Simulation summary

compound  space group  case  functional  result  measured
W  Im-3m  -1% biaxial strain in the (001) plane  GGA-PBEsol  density 19.63 g/cc; mean distance to the closest neighbouring atom 2.724 Å; shortest center-to-vertex distance in the W coordination polyhedron 2.724 Å; longest W bond length in the first coordination shell 2.724 Å; lattice strain Δd/d_0 of the (001) planes 0.897 %  unstrained W (Im-3m): density = 19.4 g/cm³ (wire)
Mn2CaGe2  I4/mmm  -  GGA-PBE  density 5.591 g/cc; mean distance to the closest neighbouring atom 2.573 Å; lattice parameter a 3.995 Å; unit cell dimension c 10.99 Å; mean distance d_avg of the 4 nearest atoms from the Mn site 2.433 Å  a = 4.153, c = 10.864 Å (270 K, neutron powder diffraction)
ReWSTe3  P3m1  -  r2SCAN+rVV10  density 9.094 g/cc; mean distance to the closest neighbouring atom 2.612 Å; lattice parameter a 3.504 Å; unit cell dimension c 13.48 Å; mean distance d_avg of the 6 nearest atoms from the W site 2.720 Å  -
TiNbC2  R-3m  -  GGA-PBE  density 6.373 g/cc; mean distance to the closest neighbouring atom 2.198 Å; lattice parameter a 3.122 Å; unit cell dimension c 15.26 Å; mean distance d_avg of the 6 nearest atoms from the Nb site 2.222 Å  -
ordered Cd2MnS1.5Se1.5  P3m1  -  r²SCAN  density 4.736 g/cc; mean distance to the closest neighbouring atom 2.527 Å; lattice parameter a 4.200 Å; unit cell dimension c 20.49 Å; mean distance d_avg of the 4 nearest atoms from the Mn site 2.519 Å  -
ordered AlSe0.5S0.5  Pmn2_1  -  GGA-PBE  density 2.679 g/cc; mean distance to the closest neighbouring atom 2.358 Å; lattice parameter a 3.752 Å; lattice constant b 5.814 Å; unit cell dimension c 9.375 Å; mean distance d_avg of the 4 nearest atoms from the Al site 2.443 Å  -
ferroselite (FeSe2)  -  -  GGA-PBEsol  density 7.453 g/cc; mean distance to the closest neighbouring atom 2.328 Å; lattice parameter a 4.722 Å; lattice constant b 5.689 Å; unit cell dimension c 3.546 Å; mean distance d_avg of the 4 nearest atoms from the Se site 2.394 Å  density = 7.12 g/cm³ (marcasite, X-ray diffraction), a = 4.788, b = 5.778, c = 3.582 Å (198 K, diffraction, on the paper's own axes)
MoCrN2  Pmm2  -  GGA-PBE  density 7.943 g/cc; mean distance to the closest neighbouring atom 2.099 Å; lattice parameter a 2.733 Å; lattice constant b 2.796 Å; unit cell dimension c 4.814 Å; mean distance d_avg of the 6 nearest atoms from the Cr site 2.088 Å  -
Mg  Im-3m  -  GGA-PBEsol  density 1.797 g/cc; mean distance to the closest neighbouring atom 3.078 Å; lattice parameter a 3.555 Å; minimum nearest-neighbour distance for Mg 3.078 Å  Mg (phase not stated): density = 1.74 g/cm³ (hexagonal)
VWO5  Amm2  -  GGA-PBEsol  density 6.013 g/cc; mean distance to the closest neighbouring atom 1.867 Å; lattice parameter a 3.722 Å; lattice constant b 3.749 Å; unit cell dimension c 12.46 Å; mean distance d_avg of the 6 nearest atoms from the V site 1.934 Å  -
cubic perovskite SnPbO3  Pm-3m  -  GGA-PBE  density 8.820 g/cc; mean distance to the closest neighbouring atom 2.236 Å; lattice parameter a 4.129 Å; mean distance d_avg of the 6 nearest atoms from the Sn site 2.064 Å  SnPbO3 (phase not stated): density = 8.1 g/cm³
PtIrSi2  Pmm2  -  GGA-PBEsol  density 13.15 g/cc; mean distance to the closest neighbouring atom 2.413 Å; lattice parameter a 3.308 Å; lattice constant b 3.369 Å; unit cell dimension c 5.024 Å; mean distance d_avg of the 12 nearest atoms from the Pt site 2.794 Å  -
Cu2SiP2Cl2  Fmm2  -  GGA-PBE  density 2.878 g/cc; mean distance to the closest neighbouring atom 2.158 Å; lattice parameter a 5.644 Å; lattice constant b 8.672 Å; unit cell dimension c 13.58 Å; mean distance d_avg of the 4 nearest atoms from the Si site 2.182 Å  -
ZrSi5C6  R3  -  GGA-PBE  density 3.709 g/cc; mean distance to the closest neighbouring atom 1.911 Å; lattice parameter a 5.573 Å; unit cell dimension c 15.16 Å; mean distance d_avg of the 4 nearest atoms from the Zr site 2.183 Å  -
Pt2Co4RuPd  P2/m  -  GGA-PBEsol  density 13.60 g/cc; mean distance to the closest neighbouring atom 2.582 Å; lattice parameter a 4.596 Å; lattice constant b 2.634 Å; unit cell dimension c 8.545 Å; cell angle beta (conventional cell) 100.2 °  -
ordered Mg0.5Cd0.25Zn0.25Se  P4/mmm  -  r²SCAN  density 5.399 g/cc; mean distance to the closest neighbouring atom 2.751 Å; lattice parameter a 5.502 Å; unit cell dimension c 5.510 Å; mean distance d_avg of the 6 nearest atoms from the Se site 2.752 Å  -
SnC2O6  C2  -  GGA-PBEsol  density 4.470 g/cc; mean distance to the closest neighbouring atom 1.442 Å; lattice parameter a 8.630 Å; lattice constant b 4.078 Å; unit cell dimension c 5.041 Å; cell angle beta (conventional cell) 91.30 °  -
Lu2YNdO6  R32  -  GGA-PBEsol  density 8.225 g/cc; mean distance to the closest neighbouring atom 2.169 Å; lattice parameter a 5.809 Å; unit cell dimension c 14.07 Å; mean distance d_avg of the 3 nearest atoms from the Nd site 2.239 Å  -
ZnSnO2  P4/nmm  -  rev-vdW-DF2  density 5.250 g/cc; mean distance to the closest neighbouring atom 2.141 Å; lattice parameter a 3.941 Å; unit cell dimension c 8.801 Å; mean distance d_avg of the 4 nearest atoms from the Zn site 2.013 Å  -
ordered Mg0.5Hg0.5S  P4/mmm  -  GGA-PBEsol  density 6.246 g/cc; mean distance to the closest neighbouring atom 2.678 Å; lattice parameter a 3.787 Å; unit cell dimension c 5.359 Å; mean distance d_avg of the 6 nearest atoms from the Hg site 2.678 Å  -
ordered In0.25Al0.75Sb  Amm2  -  GGA-PBEsol  density 4.637 g/cc; mean distance to the closest neighbouring atom 2.686 Å; lattice parameter a 4.426 Å; lattice constant b 8.846 Å; unit cell dimension c 12.49 Å; mean distance d_avg of the 4 nearest atoms from the In site 2.783 Å  -
wurtzite AlSb  P6_3mc  -  GGA-PBE  density 4.083 g/cc; mean distance to the closest neighbouring atom 2.696 Å; lattice parameter a 4.395 Å; unit cell dimension c 7.232 Å; mean distance d_avg of the 4 nearest atoms from the Al site 2.698 Å  AlSb (zincblende, F-43m): density = 4.29 g/cm³ (300 K)
ordered Rb0.5Li0.5Ta0.5Nb0.5O3  R3m  -  GGA-PBEsol  density 6.007 g/cc; mean distance to the closest neighbouring atom 2.011 Å; lattice parameter a 5.617 Å; unit cell dimension c 14.03 Å; mean distance d_avg of the 12 nearest atoms from the Rb site 2.830 Å  -
Ir2NiSi6  I4/mmm  -  r²SCAN  density 7.769 g/cc; mean distance to the closest neighbouring atom 2.400 Å; lattice parameter a 3.941 Å; unit cell dimension c 16.84 Å; mean distance d_avg of the 8 nearest atoms from the Ir site 2.450 Å  -
hcp Li  P63/mmc  -  GGA-PBEsol  density 0.569 g/cc; mean distance to the closest neighbouring atom 3.034 Å; lattice parameter a 3.034 Å; unit cell dimension c 5.079 Å; minimum nearest-neighbour distance for Li 3.034 Å  density = 0.544 g/cm³ (hcp, 78 K, X-ray diffraction), a = 3.111 Å (β (A3, hcp), below 78 K)
NaGaOS  P3m1  -  GGA-PBEsol  density 3.456 g/cc; mean distance to the closest neighbouring atom 2.145 Å; lattice parameter a 3.372 Å; unit cell dimension c 6.868 Å; mean distance d_avg of the 4 nearest atoms from the Na site 2.530 Å  -
Ga4Br7  R-3m  -  r²SCAN  density 3.959 g/cc; mean distance to the closest neighbouring atom 2.566 Å; lattice parameter a 7.361 Å; unit cell dimension c 44.96 Å; mean distance between the Ga site and its first-shell neighbors 2.831 Å  -
rock-salt TiN  -  under uniaxial strain of +0.75% in the [110] direction  GGA-PBEsol  density 5.500 g/cc; mean distance to the closest neighbouring atom 2.101 Å; shortest center-to-vertex distance in the N coordination polyhedron 2.101 Å; longest N bond length in the first coordination shell 2.108 Å; average transverse strain -0.174 %  unstrained TiN (Fm-3m): density = 5.43 g/cm³ (theoretical density)
PtSn4-type Sn4Ir  -  -  GGA-PBEsol  density 9.739 g/cc; mean distance to the closest neighbouring atom 2.743 Å; lattice parameter a 6.326 Å; lattice constant b 11.48 Å; unit cell dimension c 6.266 Å; mean distance d_avg of the 8 nearest atoms from the Ir site 2.748 Å  -
PtHfSe4  P2/m  -  PBE+D3(BJ)  density 8.522 g/cc; mean distance to the closest neighbouring atom 2.575 Å; lattice parameter a 5.881 Å; lattice constant b 3.740 Å; unit cell dimension c 6.112 Å; cell angle beta (conventional cell) 92.17 °  -
H2TeO3  P1  -  r2SCAN+D3(BJ)  density 4.578 g/cc; mean distance to the closest neighbouring atom 1.245 Å; lattice parameter a 4.410 Å; lattice constant b 5.152 Å; unit cell dimension c 5.899 Å; mean distance d_avg of the 3 nearest atoms from the Te site 1.905 Å  H2TeO3 (phase not stated): density = 3 g/cm³ (298 K)
ordered Ti0.75Zr0.25Se1.5Te0.5  Pm  -  PBE+D3(BJ)  density 5.868 g/cc; mean distance to the closest neighbouring atom 2.594 Å; lattice parameter a 6.240 Å; lattice constant b 3.581 Å; unit cell dimension c 12.21 Å; cell angle beta (conventional cell) 90.08 °  -